First-principles data

tetragonal BaTiO3, -0.5% biaxial strain in the (100) plane by PBE0 -> calculated energy band gap 4.08 eV; vs lab value: unstrained BaTiO3 (tetragonal, P4mm): band gap 3.3 eV
Cd5S4Te [R3m], +1.5% uniaxial strain along [0001] by DFT (PBEsol) -> calculated energy band gap 0.00 eV; vs lab value: CdS0.8Te0.2 (alloy): optical gap 2.0 eV (film, direct allowed transition, Tauc plot)
RbPb2I5 [#140] by PBEsol+D3 -> calculated energy band gap 1.79 eV
Mg3SnO4 [Cm], on the lattice of Mg3ZnO4 by DFT-LDA -> calculated energy band gap 1.40 eV
HAlO2 [#36], +0.8% biaxial strain in the (010) plane by HSE06@PBE -> calculated energy band gap 7.18 eV
LiBiBr4, sheet, +1% biaxial strain in its plane by LDA+SOC -> calculated energy band gap 1.98 eV
ordered MgSn0.5Ge0.5O3 [#146], +4.5% shear strain between [1-100] and [0001] by DFT-LDA -> calculated energy band gap 3.35 eV
Cs2BaPbCl6 [#123] by HSE06@PBE -> calculated energy band gap 3.58 eV
Li3Ag [#225], +2.4% biaxial strain in the (001) plane by BLYP -> calculated energy band gap 0.00 eV
Ti4CN3 [#47] by DFT (PBEsol) -> calculated energy band gap 0.00 eV
AgCuO [#67] by DFT-LDA -> calculated energy band gap 0.17 eV
orthorhombic tridymite (SiO2) [C2221], +2.4% uniaxial strain along [100] by GLLB-SC -> calculated energy band gap 9.82 eV; vs lab value: unstrained SiO2 (amorphous): band gap 8.9 eV (approximate)
ordered Ga0.5Al1.5O3 [#155] by r2SCAN meta-GGA -> calculated energy band gap 5.71 eV; vs lab value: Ga0.5Al1.5O3 (alloy, R-3c): band gap 7.88 eV (film, XPS energy-loss onset)
Co3NiSi8 [#12], -0.5% uniaxial strain along [010] by r2SCAN meta-GGA -> calculated energy band gap 0.00 eV
hexagonal-diamond Ge, +1.2% biaxial strain in the (0001) plane by DFT-LDA -> calculated energy band gap 0.00 eV
TiS2 [#164], +3% biaxial strain in the (0001) plane by optB88-vdW -> calculated energy band gap 0.00 eV; vs lab value: TiS2 (P-3m1): band gap 0.3 eV (give or take 0.1, an indirect gap, at an unstated temperature, by angle-resolved photoemission, on a nearly stoichiometric sample)